| Crystal | Space group | System | Theory | Remark | Result | measured |
|---|---|---|---|---|---|---|
| Ti5Sb | #65 | (010) facet, 6.5 Å thin film | r2SCAN | - | E_surf 2.26 J/m2 | - |
| Zr2RhPt3Si4 | P-4m2 | Hf substituting for Zr, 1 in 8 | PBEsol | - | mean density of states in a window of roughly ±0.4 eV centred on EF 0.267 states/eV per atom | - |
| Ta5Si3 | #69 | platinum dopant on a tantalum site (site 1 of 3), substituted fraction x = 1/20 | HSEsol | - | mean density of states in a window of roughly ±0.4 eV centred on EF 0.325 states/eV per atom | - |
| 2H-MoSe2 | P63/mmc | Ni substituting for Mo, 1 in 8 | GFN1-xTB (tight binding) | doubtful: it relaxed to a cell whose proportions differ from the given one's by over 8% | calculated largest energy gap near the Fermi level 0.210 eV; calculated HOMO-LUMO gap 0.000 eV | undoped MoSe2 (layer-type, P63/mmc): band gap = 1.1 eV |
| Ag2GeO3 | #36 | (100) facet, 4.8 Å thin film | r2SCAN | - | valence band maximum below the vacuum level 5.79 eV | - |
| Ti2In5 | #127 | mercury dopant on an indium site (site 1 of 2), substituted fraction x = 1/20 | HSE06 | - | substitution energy 0.29 eV | - |
| La2InSi2 | P4/mbm | neutral La-on-In antisite, 30-atom cell, from the pure elements | PBEsol | - | formation energy 0.34 eV | - |
| PtPd6Cd | #123 | - | r2SCAN | - | mean density of states in a window of roughly ±0.4 eV centred on EF 1.255 states/eV per atom | - |
| Nb4NiInC2 | P-6m2 | (11-20) surface, 6.2 Å film | r²SCAN+rVV10 | - | WF 3.62 eV | - |
| Ta3Al | #63 | - | v2-sregTM | - | calculated band gap 0.00 eV | Ta3Al (phase not stated): band gap = 0 eV (metallic, no gap) |
| Heusler TaNi2Al | - | (110) facet, 8.4 Å thin film | PBEsol | - | WF 4.51 eV | - |
| Ba3Cu4Sb4 | C2/m | - | r2SCAN | - | unit cell dimension a 26.89 Å; length of lattice vector b 4.606 Å; unit-cell parameter c 4.836 Å; ρ 6.499 g/cm3; nearest-neighbor distance averaged over all atoms 2.830 Å; conventional unit cell angle β 100.3 deg | - |
| ZrGa2 | #65 | - | r2SCAN | - | unit cell dimension a 3.984 Å; length of lattice vector b 12.91 Å; unit-cell parameter c 4.129 Å | a = 3.994, b = 12.894, c = 4.123 Å (diffraction, on the paper's own axes) |
| Zn6GeO8 | #225 | - | PBEsol | - | conduction-band effective mass 0.22 m_e | - |
| NbW6Mo | Cmmm | Hf substituting for W (site 2 of 3), 1 in 24 | HSE06 | - | substitution energy 0.32 eV | - |
| Y2Sc3InN6 | Pmm2 | neutral Sc interstitial, 24-atom cell | HSE06 | - | calculated largest energy gap near the Fermi level 0.624 eV; calculated HOMO-LUMO gap 0.000 eV | - |
| Ti2Se | C2/m | - | r2SCAN | - | calculated band gap 0.00 eV | - |
| EuPdGe3 | #107 | (100) facet, 4.4 Å thin film | r2SCAN | - | mean density of states in a window of roughly ±0.2 eV centred on EF 0.812 states/eV per atom; spin polarization near the Fermi level 36.34 %; maximum atom-resolved spin moment 6.899 Bohr magnetons | - |
| Na4AgI5 | #166 | (11-20) facet, 8.9 Å thin film | HSE12 | doubtful: it includes the strain energy of another functional's geometry | E_surf 0.17 J/m2 | - |
| CuO2Br | #166 | (11-20) facet, 6.3 Å thin film | PBEsol | - | nearest-neighbor distance averaged over all atoms 1.917 Å; slab thickness between the outermost nuclei 4.815 Å; shortest interatomic distance d_min 1.857 Å | - |
| NbMo3Al2C2 | #156 | silicon dopant on an aluminum site (next to 6 Al, 3 Mo and 3 Nb), substituted fraction x = 1/8 | PBEsol | - | mean density of states in a window of roughly ±0.4 eV centred on EF 0.545 states/eV per atom | - |
| WRuB4 | P-6m2 | (11-20) surface, 8.7 Å film | TM | doubtful: it includes the strain energy of another functional's geometry | E_surf 3.60 J/m2 | - |
| SrAg2GeS4 | Pmn21 | (010) surface, 13.0 Å film | PBEsol | - | CBM depth below vacuum 4.14 eV | - |
| Ca2Zn3 | #127 | (100) facet, 14.1 Å thin film | OFR2 | doubtful: it includes the strain energy of another functional's geometry | E_surf 0.71 J/m2 | - |